Computed values

crystal & symmetry & system & experimental value & functional & remark & result \\
\hline
TiSi₂C₃ & P6₃mc, no. 186 & uniaxial strain ∥ [0001]: +1% & - & DFT-PBEsol & - & lowest optical phonon frequency at Γ (imaginary shown as negative) 46.61 cm^-1; Tr(κL)/3 at 300 K 115.5 W/(m·K); phonon thermal conductivity perpendicular to the c-axis at 300 K 149.2 W/(m·K); κL along the c axis at 300 K 48.25 W/(m·K); average lattice thermal conductivity of the isotopically pure crystal at 300 K 129.3 W/(m·K) \\
cinnabar CdTe & P3121 & - & CdTe (F-43m): volume 34.01 Å³/atom (diffraction) & rMS-RPBEl & - & V/N 31.8 Å³/atom \\
aluminum bismuth oxide AlBiO₃ & C2/m, no. 12 & - & - & hybrid DFT (HSE06) & without LO-TO splitting & ω_max(Γ) 662 cm^-1 \\
Cr8Al3C & P422 & - & - & PET-OMat-S (machine-learned potential) & - & bulk modulus B 164 GPa \\
lead silicide PbSi₃ & P3m1, no. 156 & - & - & WC & - & calculated electronic band gap 0.00 eV \\
Ge3Si3C2 & Pmm2 & - & - & HISS & - & calculated electronic band gap 0.63 eV \\
Hf4PtCu & P4/mmm & - & - & SevenNet-0 (machine-learned potential) & - & formation energy from the elements -0.44 eV/atom \\
GaAl2N3 & Imm2 & -0.75% uniaxial strain along [001] & GaAl2N3 (alloy, P63mc): band gap 4.87 eV (film, optical transmittance and reflectance) & DFT (LDA) & - & calculated minimum direct band gap 3.402 eV \\